Stillinger-Weber (force field) gives ZnHgSeTe (Pmm2, No. 25) (under biaxial strain of -0.5% in the (100) plane) (remark: without LO-TO splitting) a highest zone-center phonon of 302 cm⁻¹.
DFT-PBE predicts that wurtzite CdO (under biaxial strain of +2% in the (11-20) plane) has a lowest optical phonon at the zone centre (negative if imaginary) of 57.84 cm⁻¹.
PW91 predicts that Mg2Cd2Te3Se (C2, No. 5) has an electron effective mass of 0.13 electron masses.
LDA+U predicts that Cu2MgMn3O8 (R-3m, No. 166) has a magnetic moment of 0.64 μB per atom. Measurements on CuMg0.5Mn1.5O4 (alloy, spinel, Fd-3m) find a saturation moment per atom of 0.399 μB (4.2 K, treated at 900 C in O2, furnace cooled).
DFT-r2SCAN gives MgCdSTe (P3m1, No. 156) (remark: without LO-TO splitting) a highest zone-center phonon of 348 cm⁻¹.
HSE06@PBE predicts that ordered W0.5Mo0.5O3 (P4mm, No. 99) (+2% biaxial strain in (001), no Poisson relaxation) has a computed band gap of 1.76 eV.
HSE06@PBE predicts that hexagonal Na3Sb (P63/mmc) (+1.2% biaxial strain in the (11-20) plane) has a computed band gap of 0.96 eV. Experimentally, Na3Sb (hexagonal, Na3As type, P63/mmc) has a band gap of 1.1 eV (n-type).
GW (G0W0 from PBE) gives KNbO2S (P4mm, No. 99) (+4.5% biaxial strain in (001), no Poisson relaxation) a computed band gap of 2.67 eV.
PET-OMAD-S (machine-learned potential) predicts that ZrTiO4 (Cm) (+1.6% uniaxial strain along [010], other dimensions held) has an energy relative to the unstrained cell of 2.438 meV/atom and a uniaxial stress, positive in tension of 3.613 GPa.
LDA+U gives PbCuOS (Pmmm, No. 47) a mean Fermi velocity of 4.705 10⁵ m/s.
DFT-PBEsol predicts that Ta5Cr5N12 (P321, No. 150) has a volume of 9.8 Å³ per atom.
DFT (LDA) predicts that rhombohedral perovskite KNbO3 (under biaxial strain of -0.8% in the (0001) plane) (remark: without LO-TO splitting) has a highest zone-center phonon of 577 cm⁻¹. Experimentally, unstrained KNbO3 (R3m) has a highest zone-centre phonon of 600 cm⁻¹ (A1(TO) frequency).
DFT (LDA) gives ordered Hg0.5Zn0.5Te (P3m1, No. 156) (remark: doubtful: the gap is so narrow that the bands may be crossed or inverted) a computed band gap of 0.14 eV.
PET-MAD-S 1.6 (machine-learned potential) predicts that corundum-type Ga2O3 ([0001], [1-100] shear strain component = +3%) has an energy relative to the unstrained cell of 2.245 meV/atom and a shear stress of 2.469 GPa.
DFT-PBE gives α-cristobalite SiO2 (+2% uniaxial deformation along [110], cell otherwise fixed) (remark: doubtful: the reference from which the result counts may be unsound) an energy relative to the unstrained cell of 1.023 meV/atom and a uniaxial stress, positive in tension of 1.084 GPa.
DFT-PBEsol gives ZrTa4W3C8 (R3m, No. 160) (under biaxial strain of -0.8% in the (0001) plane) a volume of 10.8 Å³ per atom.
DFT-PBEsol predicts that TaNbO5 (P21/m) (-1.5% biaxial strain in the (001) plane) has a lattice constant a of 3.841 Å, a lattice constant b of 3.774 Å, a lattice constant c of 13.12 Å, a density of 6.178 g/cm³, a mean distance to the nearest neighbour of 1.899 Å and a shortest distance from O to its first shell of neighbours of 1.815 Å.
HSEsol gives InGa2ScN4 (P3m1) (+1% uniaxial strain along [0001], other dimensions held) a computed band gap of 2.15 eV.
MACE-MPA-0 (machine-learned potential) predicts that MgCd5S3Se3 (Pm, No. 6) has a lowest optical phonon at the zone centre (negative if imaginary) of 32.24 cm⁻¹.
EAM (force field) predicts that Ti3CuAl2 (P2/m, No. 10) (under biaxial strain of -1% in the (001) plane) has an energy relative to the unstrained cell of 1.970 meV/atom and a mean in-plane stress, positive in tension of -1.966 GPa.
DFT (LDA) gives ordered Si1.5Ge1.5N4 (Pm, No. 6) (under biaxial strain of -0.5% in the (001) plane) a hole mass (harmonic mean over directions) of 1.225 m_e.
r²SCAN+rVV10 gives AuAlO2 (R-3m) a hole mass (harmonic mean over directions) of 0.426 m_e.
DFT-PBEsol predicts that Ba3ZrTi2O9 (P4mm) has a volume of 13.4 Å³ per atom.
DFT-PBEsol predicts that HfNb2N3 (I4/mmm, No. 139) has a volume of 10.8 Å³ per atom.
PBE+D3(BJ) gives Nb3WSe8 (Imm2, No. 44) a density of 7.267 g/cm³, a mean distance to the nearest neighbour of 2.570 Å, a lattice constant a of 3.385 Å, a lattice constant b of 25.20 Å, a lattice constant c of 5.863 Å and a mean distance from the Nb site to its 6 nearest neighbours of 2.588 Å.
MACE-MPA-0 (machine-learned potential) predicts that CaCd2P2 (P-3m1, No. 164) (under uniaxial strain of +1.6% in the [11-20] direction) has an energy relative to the unstrained cell of 1.461 meV/atom and a uniaxial stress, positive in tension of 1.262 GPa.
DFT-PBE gives TiO2 (P42/nmc, No. 137) (at 4 GPa) (remark: doubtful) a hole mass (harmonic mean over directions) of 1.159 m_e. Measurements on TiO2 (anatase, I41/amd) at ambient pressure find a hole mass of 0.8 m_e (298 K).
DFT-PBE gives Sr2NbPbO6 (P4/mmm, No. 123) a density of states within about 0.2 eV of the Fermi level of 0.060 states/eV per atom.
AM05 predicts that rock-salt BaS (Fm-3m) (-1% uniaxial strain along [110]) has a volume of 32.3 Å³ per atom. In the lab, unstrained BaS (Fm-3m) shows a volume of 32.58 Å³/atom (diffraction).
DFT (LDA) predicts that LiRuSc2 (Fm-3m, No. 225) has a density of states within about 0.2 eV of the Fermi level of 0.681 states/eV per atom and a mean Fermi velocity of 4.033 10⁵ m/s.
DFT-PBEsol predicts that wurtzite GaN (P63mc, No. 186) (under biaxial strain of +4.5% in the (0001) plane) has an energy relative to the unstrained cell of 52.88 meV/atom.
DFT-PBE gives Cu2GaAlSe4 (I-4, No. 82) (under uniaxial strain of -1% in the [001] direction) a lattice constant a of 5.686 Å, a lattice constant c of 11.10 Å, a density of 4.994 g/cm³, a mean distance to the nearest neighbour of 2.437 Å, a shortest distance from Se to its first shell of neighbours of 2.432 Å and a longest distance from Se to its first shell of neighbours of 2.466 Å.